First-principles data

When Cd₂OTe (I4̄2d) is calculated with r²SCAN, the net magnetic moment is 0.00 μB/atom.

Measurements on CdSe2O5 (C2/c) find a volume of 14.89 Å³/atom (298 K, diffraction). We ran r²SCAN on CdSe2O5 (C2/c) and found that its volume is 15.2 Å³/atom.